formula	space group	system	experiment	method	remark	result
Heusler LiPd2Ge	-	-	-	HSE06	-	volume 13.6 Å³/atom
brownmillerite Ca2Fe2O5	-	-	-	rVV10	-	isotropic shear modulus 47.7 GPa; isotropic Young's modulus 127 GPa; isotropic Poisson's ratio 0.329; elastic constant C11 184 GPa; elastic constant C12 94.2 GPa; elastic constant C13 86.8 GPa
rock-salt CaSe	Fm-3m	-	highest zone-centre phonon 168 cm⁻¹ (single crystal, infrared reflection)	LAK	without LO-TO splitting	highest zone-center phonon 176 cm-1
Ta2AlC MAX phase	P63/mmc	-	-	rev-vdW-DF2	-	volume 14.3 Å³/atom
ZnMoO4	P-1	-	-	r²SCANh	-	electronic permittivity 3.38
pyrite-type OsTe2	-	-	-	HSE06+D3	-	formation energy -0.34 eV/atom
YAuGe	P63mc	-	Debye temperature 289 K (calorimetric, T^3 term of the low-temperature specific heat)	revPBE+D3	-	longitudinal speed of sound 4.27 km/s; transverse speed of sound 2.39 km/s; Debye temperature 291 K
rutile MnF2	-	after r2SCAN+U structural relaxation	band gap 9.0 eV (rutile)	HISS	-	computed least direct gap 5.98 eV
zircon-type ErPO4	-	-	volume 11.73 Å³/atom (diffraction)	rev-vdW-DF2	-	volume 11.7 Å³/atom
RhAs3	Im-3	-	bulk modulus 130 GPa (skutterudite)	r²SCANh	-	bulk modulus 134 GPa
L12 Zr3Al	-	-	-	r2SCAN	-	bulk modulus 102 GPa
tetragonal zircon BiVO4	I41/amd	-	BiVO4 (C2/c): bulk modulus 150 GPa	rVV10	-	bulk modulus 116 GPa
columbite NiNb2O6	-	-	-	BEEF-vdW	-	spin moment of Ni 1.57 μB
AlI3	P2_1/c, #14	-	-	r²SCAN0	-	computed band gap 5.23 eV
NaCl-type TmAs	-	-	formation enthalpy -72.8 kcal/mol (NaCl structure)	r²SCAN+D4	-	formation energy -1.79 eV/atom
CaCu5-type LaNi5	-	-	formation enthalpy -157.8 kJ/mol (298 K, direct reaction calorimetry)	r²SCAN+D3	-	formation energy -0.23 eV/atom
cubic BaF2	Fm-3m, #225	-	zone-centre TO phonon 187.5 cm⁻¹ (fluorite, 298 K)	HSEsol	-	TO phonon at Γ 186 cm⁻¹
C15 LaRh2	-	-	-	revPBE	-	formation energy -0.67 eV/atom
hcp Dy	P63/mmc	-	bulk modulus 39 GPa (isothermal)	vdW-DF3-opt2	-	bulk modulus 43 GPa
K2WO4	C2/m	-	a = 12.39, b = 6.105, c = 7.56 Å (crystal structure determination, on the paper's own axes)	revPBE	-	lattice constant a 12.795 Å; lattice constant b 6.435 Å; lattice constant c 7.857 Å; cell angle β 116.18 degrees
1T-ZrS2	-	-	a = 3.68, c = 5.85 Å (CdI2 type)	optB86b-vdW	-	lattice constant a 3.653 Å; lattice constant c 5.829 Å
Na3WO4Cl	P4/nmm, #129	-	volume 16.83 Å³/atom (293 K, diffraction)	LDA	-	volume 15.5 Å³/atom
cubic Rb2TeI6	-	using the r2SCAN-rVV10 relaxed structure	-	G0W0 from r²SCAN	-	computed least direct gap 2.69 eV
chalcopyrite CuAlSe2	-	-	band gap 2.71 eV (chalcopyrite)	optB86b-vdW	-	computed least direct gap 0.92 eV